First-principles data

When BiSbF (space group P1) is calculated with r²SCAN+rVV10, the ΔEf is -1.15 eV/atom.
When TiMn2O6 (space group Pc) is calculated with r2SCAN meta-GGA, the ΔEf is -2.42 eV/atom.
We ran DFT (PBEsol) on Fe6ScSi6 (space group P6/mmm) and found that its ΔEf is -0.60 eV/atom.
We ran r2SCAN meta-GGA on Ni3S2 (space group R32) and found that its ΔEf is -0.43 eV/atom. Experimentally, it has a formation enthalpy of -202.9 kJ/mol (298 K).
When SnNi (space group P63/mmc) is calculated with r2SCAN meta-GGA, the ΔEf is -0.21 eV/atom. In the lab, SnNi (phase not stated) shows a formation enthalpy of -0.325 eV/atom (298 K).
We ran r²SCAN+rVV10 on CoMnSe3 (space group C2/m) and found that its ΔEf is -0.52 eV/atom.
We ran r2SCAN meta-GGA on CaSrO2 (space group Fd-3m) and found that its ΔEf is -3.07 eV/atom.
When Tb2OI2 (space group R-3m) is calculated with rev-vdW-DF2, the ΔEf is -1.90 eV/atom.
When Ru2SrTe5 (space group P21/c) is calculated with r²SCAN+rVV10, the ΔEf is -0.69 eV/atom.
When InMo3O3 (space group C2/m) is calculated with r2SCAN meta-GGA, the ΔEf is -1.29 eV/atom.
We ran r²SCAN+rVV10 on Cu4NiP2 (space group Cmcm) and found that its ΔEf is -0.16 eV/atom.
We ran r2SCAN meta-GGA on CaLa2Po4 (space group P2/m) and found that its ΔEf is -1.55 eV/atom.
When Mo5Mn6Si8 (space group Pnma) is calculated with r2SCAN meta-GGA, the ΔEf is -0.40 eV/atom.
We ran r²SCAN+U+rVV10 on SnCoF4 (space group C2/c) and found that its ΔEf is -2.37 eV/atom.
When Bi3LaO6 (space group P21) is calculated with r²SCAN+rVV10, the ΔEf is -1.93 eV/atom.
When NiY2KO4 (space group C2/m) is calculated with r²SCAN+U, the ΔEf is -2.78 eV/atom.
We ran r2SCAN meta-GGA on ZrScSrN3 (space group I4mm) and found that its ΔEf is -1.71 eV/atom.
When VCr2MnTe4 (space group P-1) is calculated with r2SCAN meta-GGA, the ΔEf is -0.45 eV/atom.
We ran r²SCAN+rVV10 on AlY3Sb4 (space group P3m1) (nonmagnetic calculation) and found that its ΔEf is -1.05 eV/atom.
When RuNiBa2Te6 (space group P2/m) is calculated with r2SCAN meta-GGA, the ΔEf is -0.95 eV/atom.
When B2 GaRu is calculated with r²SCAN+rVV10, the ΔEf is -0.34 eV/atom. Measurements on GaRu (Pm-3m) find a formation enthalpy of -70.8 kJ/mol (give or take 0.024, by direct synthesis calorimetry).
We ran r2SCAN meta-GGA on AlB2-type YB2 (space group P6/mmm) and found that its ΔEf is -0.63 eV/atom.
When CsCl-type RbCl is calculated with r²SCAN+rVV10, the ΔEf is -2.28 eV/atom. When RbCl (Fm-3m) is measured, the formation enthalpy is -105.2 kcal/mol.
We ran r2SCAN meta-GGA on Ba2GaSe3 (space group Pma2) and found that its ΔEf is -1.81 eV/atom.